DFT results

| compound | space group | theory | energy of formation [eV per atom] | experimental value |
|---|---|---|---|---|
| rhombohedral intermetallic Co<sub>3</sub>Rh<sub>4</sub>Pt | R-3m | DFT-r2SCAN | 0.00 | - |
| monoclinic scandium zirconium nitride Sc<sub>4</sub>ZrN<sub>2</sub> | C2/m | DFT-r2SCAN | -1.24 | - |
| Rb8Sr6Lu6SnTe7O42 | R-3 | DFT-r2SCAN | -2.37 | - |
| ThCr2Si2-type SrCo2P2 | I4/mmm | DFT-r2SCAN | -0.85 | - |
| NiMnTi2N4 | P4/mmm | DFT-r2SCAN | -1.09 | - |
| monoclinic SrFeAsO | P2<sub>1</sub>/m | DFT-r2SCAN | -1.48 | - |
| orthorhombic lithium tungsten manganese hydride Li<sub>4</sub>W<sub>2</sub>Mn<sub>3</sub>H<sub>18</sub> | Imm2 | DFT-r2SCAN | -0.07 | - |
| trigonal intermetallic CaMg<sub>5</sub>Bi<sub>3</sub> | P-3m1 | DFT-r2SCAN | -0.45 | - |
| orthorhombic yttrium iridium selenide Y<sub>2</sub>IrSe<sub>5</sub> | Pbam | r2SCAN+rVV10 | -1.42 | - |
| PdGa2O5 | P2/m | DFT-r2SCAN | -1.46 | - |
| monoclinic iron cobalt silicide FeCoSi | C2/m | DFT-r2SCAN | -0.31 | - |
| orthorhombic intermetallic RbAuIn<sub>2</sub> | Cmcm | r2SCAN+rVV10 | -0.29 | - |
| PdRuMoO6 | Pnnn | DFT-r2SCAN | -1.33 | - |
| rhombohedral cesium lithium magnesium hydride CsLiMgH<sub>4</sub> | R3m | DFT-r2SCAN | -0.34 | - |
| orthorhombic sodium sulfide Na<sub>2</sub>S<sub>5</sub> | Pnma | DFT-HSE06 | -0.51 | formation enthalpy -410 kJ/mol (powder, 298.15 K, experimental value quoted from the National Bureau of Standards tables) |
| tetragonal yttrium zirconium telluride YZr<sub>2</sub>Te<sub>3</sub> | I4/mmm | r2SCAN+rVV10 | -0.98 | - |
| Ge2MoN4 | P21/m | DFT-r2SCAN | -0.07 | - |
| rhombohedral nickel telluride NiTe | R-3m | r2SCAN+rVV10 | -0.18 | NiTe (hexagonal, P63/mmc): formation enthalpy -35.6 kJ/mol, or -0.184 eV/atom (298 K) |
| rhombohedral ScSiTe<sub>3</sub> | R-3 | r2SCAN+rVV10 | -0.81 | - |
| rhombohedral intermetallic Cu<sub>6</sub>In | R-3 | DFT-r2SCAN | 0.02 | - |
| monoclinic intermetallic CrAuAl<sub>2</sub> | Pm | DFT-r2SCAN | -0.23 | - |
| Mn3CoNiB5 | Cmcm | DFT-r2SCAN | -0.34 | - |
| Ga(HF2)F2 | P21/c | r2SCAN+rVV10 | -2.50 | - |
| orthorhombic scandium aluminum phosphide ScAlP | Immm | r2SCAN+rVV10 | -1.09 | - |